Simulation summary

HSE06@PBE gives rhombohedral RbLuTe2 (space group R-3m) a calculated band gap E_g of 2.0 eV.
r2SCAN+D4 predicts that GaAlN2 (space group R-3m) (+2% biaxial strain in the (11-20) plane) has a calculated band gap E_g of 2.6 eV.
PBE predicts that Mg8SiGe3 (space group Pm-3m) (remark: doubtful: the gap is so narrow that the bands may be crossed or inverted) has a calculated band gap E_g of 0.1 eV.
PBE0@PBE predicts that Zn2SeTe (space group P-4m2) (at 2 GPa) has a calculated band gap E_g of 2.7 eV. In the lab, ZnSe0.5Te0.5 (alloy, F-43m) at ambient pressure shows a band gap of 2.12 eV.
PBE+rVV10L gives rhombohedral GeP3 (germanium triphosphide) (space group R-3m) a calculated band gap E_g of 0.0 eV.
rSCAN gives HfSiC2 (space group P3m1) (+2% uniaxial strain along [1-100]) a calculated band gap E_g of 1.7 eV.
BLYP gives hexagonal Ti3Al (trititanium aluminide) (space group P63/mmc) a calculated band gap E_g of 0.0 eV. Experiment gives Ti3Al (P63/mmc) a band gap of 0 eV (metallic, no gap).
HSE06 gives cubic TiPtSi (space group F-43m) a calculated band gap E_g of 1.7 eV.
PBEsol predicts that zinc-blende CdTe (space group F-43m) has a calculated band gap E_g of 0.6 eV. In experiments on it, the band gap is 1.47 eV (300 K).
GW (G₀W₀@PBE) gives trigonal AlBP2 (space group P3m1) (+3% uniaxial strain along [1-100]) a calculated band gap E_g of 1.1 eV.
PBE predicts that trigonal ordered In0.5Al0.5N (space group P3m1) has a calculated band gap E_g of 1.0 eV. In experiments on In0.5Al0.5N (alloy, wurtzite, P63mc), the optical gap is 2.56 eV (film, sputtered on sapphire, degenerate n-type 10^20-10^21 cm-3, Burstein-Moss shifted).
PBE+D3 gives tetragonal BaFCl (space group P4/nmm) (on the lattice of SrFCl) a calculated band gap E_g of 4.9 eV.
AM05 gives hexagonal diamond silicon (+0.5% uniaxial strain along [11-20]) a calculated band gap E_g of 0.3 eV. Experimentally, unstrained Si (4-layer polytype, P63/mmc) has a band gap of 1.2 eV (optical transmission).
PBEsol gives hexagonal NiAl (nickel monoaluminide) (space group P-6m2) a calculated band gap E_g of 0.0 eV. Experimentally, NiAl (CsCl structure, Pm-3m) has a band gap of 0 eV (metallic, no gap).
LDA gives CsCl-type PdMg (space group Pm-3m) a calculated band gap E_g of 0.0 eV.
PBE+D4 predicts that rhombohedral NaInO2 (sodium indate) (space group R-3m) (-1.5% uniaxial strain along [0001]) has a calculated band gap E_g of 2.0 eV. In the lab, unstrained NaInO2 (R-3m) shows a band gap of 3.9 eV (powder).